## La2PtS (lanthanum platinum sulfide) (R-3m), lattice parameters set to La2PtSe values
r2SCAN results
min. optical phonon freq. at Γ (imag. as negative): 60.29 cm-1

## Sr3SSe2 (P-3m1)
HISS results
Debye characteristic temperature from elastic data: 292.8 K

## 2H-CrS2 (P63/mmc), strained +1.8% in shear between [11-20] and [0001]
HSE06+D3 results
remark: without LO-TO splitting
highest Γ-point phonon frequency: 555 cm-1

## In3Al2GaSb6 (indium aluminum gallium antimonide) (P31m), -0.75% biaxial strain parallel to (0001)
revTPSS results
computed minimum direct band gap: 0.298 eV

## MgHg4S5 (magnesium mercury sulfide) (I-4m2)
PBEsol results
remark: without LO-TO splitting
highest Γ-point phonon frequency: 343 cm-1

## BeInAlSe3S (P1)
PBEsol results
static k value: 10

## Ti2Rh2BiAs (titanium rhodium bismuth arsenide) (P-4m2)
HSEsol results
remark: doubtful
average electron effective mass: 0.68 m_0

## Ti3Nb3C4N2 (P4mm)
r2SCAN+SOC results
near-Fermi-level density of states (DOS, window half-width ≈ 0.4 eV): 0.364 states/eV per atom

## ZnP2 (zinc phosphide) (Pna21)
r2SCAN results
static k value: 10
experiment: ZnP2 (P21/c): static permittivity 9.1 (along a)

## TiSn3S3Se5 (P3m1), ε_[1-100] = +1.6%, uniaxial
optPBE-vdW results
remark: doubtful: the cells may differ in a second way, such as a distortion that only some of them made, so their differences needn't come from the stated change
computed minimum direct band gap: 0.502 eV

## Ca-Mg-Pd-Zn compound CaMgPd2Zn (I-4m2)
PBEsol results
heat of formation: -0.5 eV/atom

## Na2TaBiO6 (sodium tantalum bismuth oxide) (R3), (0001)-plane biaxial strain: +1.6%, cell clamped out of plane
r2SCAN results
strain energy E_s: 6.151 meV per atom
mean in-plane normal stress in the tension-positive convention: 4.806 GPa

## AuSnSb (gold tin antimonide) (P3m1), P = 3 GPa
r2SCAN results
near-Fermi-level density of states (DOS, window half-width ≈ 0.2 eV): 0.409 states/eV per atom
mean carrier speed at the Fermi energy: 11.86 10⁵ m/s

## Ba4SnSiO8 (Pm)
r2SCAN+rVV10 results
remark: doubtful
directionally averaged hole effective mass (harmonic mean): 4.644 m_0

## Pt-Ga-Sn compound Pt10GaSn (P-1)
PET-OMat-S (machine-learned potential) results
polycrystalline shear modulus in the Voigt-Reuss-Hill approximation: 26.96 GPa
Hill Young's modulus E_H: 77.63 GPa
maximum phonon frequency at Γ (simulation cell): 177.1 cm-1
enthalpy of mixing ΔH_mix from the C2/m end members Pt5Sn and Pt5Ga: 4.629 meV per atom
Poisson's ratio (Voigt–Reuss–Hill average): 0.440
polycrystalline longitudinal elastic wave velocity v_l: 3.671 km s⁻¹

## Sr2CP2ClBr (Cm)
HSE06 results
mean radius of the first coordination shell around the phosphorus site: 1.635 Å

## Hf-Zr-Cu compound Hf4ZrCu (P4/mmm)
SevenNet-l3i5 (machine-learned potential) results
heat of formation: -0.1 eV/atom

## Zr-Ag-Al compound Zr4AgAl3 (I4/mmm)
r2SCAN results
mass per unit volume: 5.948 g/cm3
⟨d_NN⟩: 2.984 Å
lattice parameter a: 4.294 Å
lattice constant c: 16.77 Å
average distance from the Zr site to its 8 nearest neighbors: 3.001 Å

## half-Heusler ScPtSb
r2SCAN results
lattice parameter a: 6.357 Å
mass per unit volume: 9.357 g/cm3
⟨d_NN⟩: 2.752 Å
shortest bond length from Sc to its first coordination sphere: 2.752 Å
longest Sc bond length in the first coordination shell: 2.752 Å
experiment: a = 6.312 Å (powder)

## Sc2AsO (R-3m)
PBEsol results
cell volume per atom: 15 A^3/atom

## Fe-Co-Pd compound FeCo4Pd (P3m1)
r2SCAN results
near-Fermi-level density of states (DOS, window half-width ≈ 0.2 eV): 0.640 states/eV per atom
spin polarization near E_F: -59.08 %
maximum local spin moment: 2.957 Bohr magnetons

## CsRb2InBr4 (P2/m)
r2SCAN results
remark: without LO-TO splitting
highest Γ-point phonon frequency: 101 cm-1

## TaMoN2 (tantalum molybdenum nitride) (Cmc21)
PBEsol results
computed bandgap: 0.0 eV

## In3Al2P5 (indium aluminum phosphide) (I-4m2), +2% biaxial strain parallel to (001)
GFN1-xTB (tight binding) results
cell volume per atom: 25 A^3/atom

## RbAuICl (R3m)
DD-RSH-CAM results
computed bandgap: 6.4 eV

## c-TiS2, -2.25% biaxial strain parallel to (110)
r2SCAN results
cell volume per atom: 19 A^3/atom
experiment: unstrained TiS2 (C2/m): volume 39.12 Å³/atom (diffraction)

## In2Ga4N3Sb3 (P3m1)
r2SCAN results
remark: without LO-TO splitting
highest Γ-point phonon frequency: 598 cm-1

## ZrTiZn (I4mm)
r2SCAN+SOC results
heat of formation: -0.2 eV/atom

## Ca-Rh-Ag-Ga compound Ca2RhAgGa (Imm2)
PBEsol results
cell volume per atom: 21 A^3/atom

## delafossite AgAlO2 (R-3m), +1.5% shear strain between [0001] and [11-20]
PBEsol results
strain energy E_s: 0.157 meV per atom
τ_shear: 0.306 GPa

## Cs2Li2ThO4 (cesium lithium thorium oxide) (C2/m)
PBEsol results
directionally averaged hole effective mass (harmonic mean): 2.423 m_0
polycrystalline shear modulus in the Voigt-Reuss-Hill approximation: 23.56 GPa
Hill Young's modulus E_H: 61.45 GPa
Poisson's ratio (Voigt–Reuss–Hill average): 0.304
polycrystalline longitudinal elastic wave velocity v_l: 3.662 km s⁻¹

## Y2Se3 (yttrium selenide) (C2/c)
PET-OMat-S (machine-learned potential) results
heat of formation: -1.9 eV/atom